DFT results

## rock-salt hafnium monocarbide, (100) facet
PET-MAD, on structures that it relaxed and DFT didn't results
remark: on (100), O next to Hf, H to C and Hf
MLIP activation barrier E_a for dissociation of adsorbed H₂O at MLIP-optimized geometries: 0.31 eV
energy of the H₂O dissociation transition state, optimised and evaluated with a machine-learned interatomic potential: -0.35 eV

## FeCoNi₂ in P4/mmm
DFT (r2SCAN) results
max. atomic moment: 3.04 Bohr magnetons
magnetic polarization J: 1.60 T
absolute value of the spin polarization at E_F: 54 %
E(lowest non-FM order) − E(FM): 127 meV per magnetic atom

## Mg₃Be₂Mo₂N₆ in P-3m1
DFT (r2SCAN) results
modulus of elasticity in shear: 195 GPa
Young's modulus (Y): 462 GPa

## CsBa₃(CN₂)(N₃)F₄ in P-42m
hybrid DFT (HSE06) results
theoretical direct gap E_g^dir: 4.11 eV

## Ti₆C₅Sb in R3m
DFT (r2SCAN) results
remark: metallic, and in good metals electrons carry most of the heat
Debye sound velocity: 5.51 km/s
maximum speed of sound in any direction: 8.68 km/s
lowest elastic wave velocity along any direction: 4.65 km/s
polycrystalline specific acoustic impedance ρv_L: 46.6 MRayl
amorphous limit of the lattice thermal conductivity at 300 K from the Cahill model: 1.46 W/mK

## Nb₄Re in I4/m
DFT (r2SCAN) results
net magnetization: 0.00 Bohr magnetons per atom

## lanthanum monogermanide (LaGe) in Cmcm
DFT (r2SCAN) results
formation energy: -0.93 eV per atom

## Ba₃Sc₂O₅F₂ in I4/mmm
hybrid DFT (HSE06) results
low-frequency dielectric constant: 20.0

## Ni₈Pt₈B in I4/mmm
DFT (r2SCAN) results
density ρ: 15.61 g/cc
formation energy ΔE_cp relative to the most competing phases: 38 meV atom⁻¹
cohesive energy (E_coh): 5.35 eV per atom
density of states at the Fermi level: 0.82 per eV per atom

## BaNi₂P₄ in Cccm, (001) facet, no spin
DFT-PBEsol results
surface energy γ: 0.76 J/m2

## NaSrSmO₃ in Imm2, (103) facet
DFT (r2SCAN) results
surface energy γ: 0.68 J/m2

## Nd₂MoTe₄O₁₄ in P-1
DFT (r2SCAN) results
formation energy: -2.00 eV per atom

## Sr3LuInO6 in R-3c, (02-21) surface
DFT (r2SCAN) results
surface energy γ: 1.22 J/m2

## TlSnF₃ in R3c
hybrid DFT (HSE06) results
theoretical VBM–CBM gap: 4.10 eV

## SnSeS in Pnma
r2SCAN+rVV10 results
net magnetization: 0.00 Bohr magnetons per atom

## Mn₆Pd₇Ge₅ in Imm2, (101) facet
DFT (r2SCAN) results
surface energy γ: 1.17 J/m2

## Ca4Ga7AlO16 in Pmn21
DFT (r2SCAN) results
K_0: 192 GPa

## LiNi3O4 in Pm-3m, (100) surface
learned potential, on a structure that it relaxed and DFT didn't results
MLIP adsorption energy of O (MLIP-relaxed structure, no DFT relaxation): 3.40 eV
MLIP adsorption energy of Cl (MLIP-relaxed structure, no DFT relaxation): 0.35 eV
ΔΔE_ads(O − Cl) with both relaxation and energies from a machine-learning interatomic potential and no DFT relaxation: 3.05 eV

## HfAl₈C₇ in R-3m
DFT (r2SCAN) results
formation energy: -0.32 eV per atom

## Ca5MgO6 in P-3m1, ion: H, by: interstitial, directions: 1
r2SCAN (on a learned potential's structures, which DFT didn't relax again where its forces were small, with any size correction from that potential's own relaxations) results
migration energy E_m of H_i along the easiest route: 0.3 eV

## K2Ti3Sb2Te2 in P-3m1
r2SCAN+rVV10 results
energy of exfoliation: 33.2 meV Å⁻²
exfoliation energy without dispersion correction: 27.4 meV Å⁻²

## LuYAl₂O₆ in Pmc2₁
hybrid DFT (HSE06) results
theoretical direct gap E_g^dir: 7.66 eV
bandgap calculated with spin–orbit coupling (SOC): 7.54 eV

## TaMoTe₂S₂ in P-3m1
optB86b-vdW results
cell volume per atom: 22.1 Å3/atom

## Ba3B2N4 in P212121, (102) surface
DFT (r2SCAN) results
surface energy γ: 0.61 J/m2

## silver ditungstate (Ag₂W₂O₇) in Fd-3m
a learned potential, on a structure that the potential relaxed and DFT didn't results
volume of the MLFF-optimized structure without DFT optimization: 12.34 Å3/atom
ΔE_f with both energy and relaxation from an ML potential instead of DFT: -1.493 eV per atom
energy relative to competing phases from a machine-learning potential, on a geometry optimized with the potential but not with DFT: 184 meV atom⁻¹
experiment: Ag2W2O7 (P-1): volume 13.88 Å³/atom (diffraction)

## AlTiO₃ in P-1
r2SCAN+U results
density ρ: 4.23 g/cc
formation energy ΔE_cp relative to the most competing phases: 33 meV atom⁻¹

## ordered K₀.₈₇₅Na₀.₁₂₅ in Fm-3m
DFT (r2SCAN) results
density ρ: 0.86 g/cc
formation energy ΔE_cp relative to the most competing phases: 17 meV atom⁻¹
cohesive energy (E_coh): 0.87 eV per atom
density of states at the Fermi level: 0.74 per eV per atom

## Sr₄Bi₂Te in I-42d
r2SCAN+rVV10 results
formation energy: -1.41 eV per atom

## YBiAl2O6 in P21/m
DFT (r2SCAN) results
theoretical VBM–CBM gap: 4.07 eV

## Rb₂HfO₂(O₂) in C2/c
PBE0 results
theoretical direct gap E_g^dir: 6.15 eV
density ρ: 5.38 g/cc
formation energy ΔE_cp relative to the most competing phases: 24 meV atom⁻¹

## HgCdSi2As4 in Pc
DFT (r2SCAN) results
formation energy: -0.12 eV per atom

## Nb₁₁RuSi₂₄ in C222
DFT-PBEsol results
K_0: 190 GPa